Calculations on orthorhombic WTiCN [No. 38] with PBEsol yield a mean atomic volume of 10 Å³ per atom.
Calculations on rhombohedral PtCo [No. 166] with PET-OMat-S (machine-learned potential) yield a mean atomic volume of 14 Å³ per atom. Experimentally, PtCo (P4/mmm) has a volume of 13.34 Å³/atom (diffraction).
With PBEsol, we obtain for L12 MnPt3 [Pm-3m] (+1.6% biaxial strain in the (110) plane) a mean atomic volume of 15 Å³ per atom. Experiment gives unstrained MnPt3 (Pm-3m) a volume of 14.80 Å³/atom (diffraction).
With LDA, we obtain for hexagonal Cu5Mg [No. 189] a mean atomic volume of 12 Å³ per atom.